Computed values

Compound; Symmetry; System; measured; Functional; Remark; Result
MoPt2-type Pt2V; -; (001) biaxial strain, ε = +1%; -; LAK; -; "density of states within about 0.2 eV of the Fermi energy 0.658 states/eV per atom; mean carrier speed at the Fermi energy 4.850 10⁵ m/s"
Nb2Se; No. 129; -; Nb2Se (C2/m): volume = 18.51 Å³/atom (diffraction); DFT-LDA; -; V/N 18.2 Å³ per atom
AlNi6Zr; No. 123; -; -; MACE-MPA-0 (machine-learned potential); -; V/N 12.3 Å³ per atom
IrPt3; No. 123; -; -; PET-OMAD-S (machine-learned potential); -; compression modulus 285 GPa
AsGaIn2Sb2; No. 115; -; -; AM05; -; V/N 30.7 Å³ per atom
Ac2Br2SSe; No. 115; (001) biaxial strain, ε = +1%; -; DFT (PBEsol); without LO-TO splitting; ω_max(Γ) 208 cm-1
AsCa2K2P; No. 115; -; -; DFT (r2SCAN); -; εs 9.6
BiNa3Sb2Te6; No. 12; -; -; PET-MAD-S 1.6 (machine-learned potential); -; "S-wave velocity of the polycrystalline material 1.773 km s⁻¹; θD from the mean sound velocity 184.2 K"
FeZn; No. 221; -; -; DFT (r2SCAN); -; magnetic moment 1.38 μB per atom
CuPt-ordered GaP0.5As0.5; -; (0001) biaxial strain, ε = +0.5%; -; GFN1-xTB (tight binding); -; "strain energy per atom 0.450 meV atom⁻¹; average of the two in-plane principal stresses (tension taken as positive) 0.639 GPa"
chalcopyrite GeMgSb2; -; -; -; AM05; -; V/N 31.5 Å³ per atom
AsBeCs; No. 129; -; -; hybrid DFT (HSE06); doubtful: it includes the strain energy of another functional's geometry; heat of formation -0.36 eV/atom